HfZr$_3$MoC$_5$ [R3m, No. 160], carbon-site boron (BC) (site 3 of 5), substitution level 1/15 by BEEF-vdW (remark: doubtful: it includes the strain energy of another functional's geometry) => energy of substitution 1.15 eV
LaZrTe3 [C2/m], W substituting for Zr, 1 in 6 by r2SCAN+D3(BJ)-ATM (remark: doubtful: it includes the strain energy of another functional's geometry) => energy of substitution 3.16 eV
Co$_3$CuN [Pm$\bar{3}$m, No. 221], neutral missing nitrogen atom (VN), cell size N$_{atoms}$ = 35 by PBEsol+DMFT => maximum long-time d-shell magnetic moment in the paramagnetic phase 0.938 μ_B, largest instantaneous d-shell magnetic moment 1.653 μ_B
PrCd$_2$, (10$\bar{1}$0) thin film, approx. thickness 9 Å, In instead of the outermost Cd by MGGAC => electronic density of states near the Fermi level (within about 0.2 eV) 1.020 states/eV per atom, spin polarization near the Fermi level 5.67 %, largest single-site spin moment (m$_{max}$) 2.281 μ_B
Pb$_2$CdTe$_3$(10$\bar{1}$0) surface [P$\bar{3}$m1, No. 164], 11.6 Å slab by HSE06 => theoretical band gap 1.04 eV
PtPd$_5$Ag$_4$ [P4/mmm, No. 123], palladium-site nickel (NiPd) (site 1 of 3), substitution level 1/20 by PBEsol (remark: doubtful) => total magnetic moment per cell 0.272 μ_B
Ti6NbBi [Amm2] by r²SCAN => enthalpy of formation -0.05 eV atom⁻¹
ZrNbAlC(11$\bar{2}$0) surface [P$\bar{6}$m2, No. 187], 4.8 Å slab by HSE06 => E$_{vac}$ − E$_F$ 3.54 eV
hexagonal ZrO [P-62m], Sb substituting for Zr (6-fold site), 16.7% Sb by r²SCAN => electronic density of states near the Fermi level (within about 0.4 eV) 0.275 states/eV per atom
LaAg$_2$Sn(11$\bar{2}$0) surface [P6$_3$/mmc, No. 194], 11.9 Å slab by MACE-MPA-0 (machine-learned potential) => surface energy 0.81 J/m2
HfZr$_2$MoC$_4$ [P$\bar{1}$, No. 2], carbon-site fluorine (FC) (next to 2 Hf, 1 Mo and 3 Zr), substitution level 1/16 by r2SCAN+SOC => electronic density of states near the Fermi level (within about 0.4 eV) 0.277 states/eV per atom
Ca$_3$Pd$_9$B$_2$Ge [P$\bar{3}$, No. 147], calcium-site lanthanum (LaCa) (12-fold site), substitution level 1/9 by SOGGA => electronic density of states near the Fermi level (within about 0.4 eV) 0.339 states/eV per atom
ordered Mg$_{0.5}$Hg$_{0.5}$I [P6$_3$/mmc, No. 194], neutral missing iodine atom (VI), 32-site supercell, all Δμ = 0 relative to the elemental phases by LDA (remark: doubtful: it includes the strain energy of another functional's geometry) => E$_{form}$ 3.64 eV
MgPbSe$_2$ [C2/m, No. 12], selenium-site bromine (BrSe) (next to 3 Mg and 3 Pb), substitution level 1/16 by r²SCAN (remark: doubtful) => energy of substitution 0.35 eV
Ta$_3$Nb$_8$ [C2/m, No. 12] by r2SCAN+SOC (remark: doubtful: it includes the strain energy of another functional's geometry) => enthalpy of formation 0.00 eV atom⁻¹
Ba$_8$Pt$_3$S [R$\bar{3}$m, No. 166] by PBEsol => electronic density of states near the Fermi level (within about 0.4 eV) 0.728 states/eV per atom, modulus of rigidity (Hill average) 6.41 GPa, polycrystalline Young's modulus (Hill) 16.92 GPa, elastic stiffness c11 34.59 GPa, elastic stiffness c12 13.20 GPa, elastic stiffness c13 8.36 GPa
Pb2CdSn2S5 [R-3m] by r2SCAN+rVV10+SOC (remark: doubtful: the gap is so narrow that the bands may be inverted) => effective mass of electrons 0.34 m_e
Cd5S4Se [I-4] by SevenNet-0+D3(BJ) (machine-learned potential) => cell volume per atom 25.9 Å³ per atom
YScTe$_3$(010) surface [P2$_1$/m, No. 11], 8.4 Å slab by HISS+SOC => theoretical band gap 1.79 eV
LaCoIrGe$_2$(100) surface [I$\bar{4}$m2, No. 119], 4.1 Å slab by r2SCAN+rVV10 => theoretical band gap 0.00 eV
Zr$_2$Sn(100) surface [P4/nmm, No. 129], 4.1 Å slab by r2SCAN+rVV10 => theoretical band gap 0.00 eV
ScPdAuAg [I-4m2], neutral H interstitial, 32-atom cell by HSE06 => electronic density of states near the Fermi level (within about 0.4 eV) 0.288 states/eV per atom
Mg$_4$La$_2$PtCu(010) surface [Amm2, No. 38], 6.5 Å slab by r2SCAN+SOC => surface energy 1.01 J/m2
β-CuCNS [R3m, No. 160], sulfur-site iodine (IS), substitution level 1/8 by r2SCAN0 => theoretical largest E$_g$ near the Fermi energy 2.901 eV, theoretical occupied-unoccupied gap 2.901 eV, total magnetic moment per cell 1 μ_B, largest single-site spin moment (m$_{max}$) 0.471 μ_B; vs experimental value: undoped CuCNS (beta, hexagonal (rhombohedral), R3m): band gap = 3.6 eV (powder, UV-visible absorption)